Calculated properties

| crystal | symmetry | case | theory | volume [Å³ per atom] | experiment |
|---|---|---|---|---|---|
| tetragonal Au1 Mg1 N1 Ni2 | P4/mmm, No. 123 | - | r²SCAN+rVV10 | 11.9 | - |
| monoclinic ordered Ge₀.₅Sn₀.₅O₂ | P2₁/c, No. 14 | - | DFT (r2SCAN) | 10.6 | - |
| tetragonal Cs2 Mg1 Pb1 Te4 | I4̄2m, No. 121 | - | DFT (r2SCAN) | 40.8 | - |
| monoclinic Hf2 Pt1 Se4 Te2 | Cm, No. 8 | - | r²SCAN+D3(BJ) | 25.8 | - |
| CaTe | P63/mmc | - | DFT (LDA) | 30.6 | CaTe (Fm-3m): volume 31.93 Å³/atom (diffraction) |
| YCu5 | F-43m | - | SOGGA | 13.8 | YCu5 (P6/mmm): volume 14.76 Å³/atom (diffraction) |
| Ag4LaY | F-43m | - | PET-OMAD-S (machine-learned potential) | 21.5 | - |
| tetragonal In2 Sb1 Te1 | P4/mmm, No. 123 | - | DFT (LDA) | 27.2 | - |
| RuPtO4 | Cmmm | -2.4% biaxial strain in the (001) plane | hybrid DFT (HSE06) | 10.1 | - |
| BaSnO2 | Pmmn | - | SevenNet-0 (machine-learned potential) | 25.8 | - |
| cubic As1 Ba2 S6 Sc1 | Fm3̄m, No. 225 | - | SevenNet-0 (machine-learned potential) | 24.2 | - |
| LaTiBN | P4/nmm | - | optPBE-vdW | 15.4 | - |
| tetragonal Pt2 Rh1 Zn3 | P4/mmm, No. 123 | - | DFT (r2SCAN) | 13.8 | - |
| orthorhombic Cd1 Cs1 Se3 Y1 | Cmcm, No. 63 | - | hybrid DFT (HSE06) | 32.4 | volume 30.91 Å³/atom (153 K, diffraction) |
| wurtzite InAs | P6₃mc, No. 186 | - | vdW-DF2 | 32.5 | InAs (F-43m): volume 27.79 Å³/atom (diffraction) |
| tetragonal Al1 Pt3 | I4/mcm, No. 140 | - | DFT (PBEsol) | 14.6 | - |
| rhombohedral Be3 O5 Zn2 | R3m, No. 160 | - | DFT (r2SCAN) | 8.7 | - |
| monoclinic Br1 Cl2 Tl1 | Cm, No. 8 | - | SevenNet-l3i5+D3(BJ) (machine-learned potential) | 30.0 | - |
| tetragonal C1 Cd1 Hf1 Sc2 | P4/mmm, No. 123 | - | DFT (r2SCAN) | 18.5 | - |
| monoclinic Ag1 Au1 S1 | P2₁/m, No. 11 | -2% biaxial strain in the (100) plane | SevenNet-l3i5+D3(BJ) (machine-learned potential) | 22.0 | - |
| orthorhombic Ba1 Sn2 | Imma, No. 74 | - | DFT (PBEsol) | 32.4 | Ba1 Sn2 (P-3m1): volume 34.65 Å³/atom (293 K, diffraction) |
| rhombohedral As1 Ga1 In1 N1 | R3m, No. 160 | -2% biaxial strain in the (0001) plane | MACE-MPA-0 (machine-learned potential) | 19.0 | - |
| tetragonal In1 V2 | I4/mmm, No. 139 | - | PET-OMat-S (machine-learned potential) | 16.3 | - |
| Sr2La2Ag2SeS5 | Cm | - | DFT (PBEsol) | 24.6 | - |